We ran PBE0 on YF3 (yttrium fluoride) in Pm-3m and found that its calculated smallest direct gap is 10.48 eV.

We ran PBE on LiNbO3-type manganese titanate (at 2.5 GPa) and found that its largest spin moment on one atom is 4.682 μB. As measured, MnTiO3 (R3c) at ambient pressure has an ordered moment of 3.9 μB (for Mn, at 2 K, by neutron diffraction).

When TaNb2C3 in C2/m is calculated with r2SCAN, the volume is 11.2 Å³/atom.

When ZrTiN2 in P4/mmm is calculated with PBEsol (remark: without LO-TO splitting), the top optical phonon is 581 cm-1.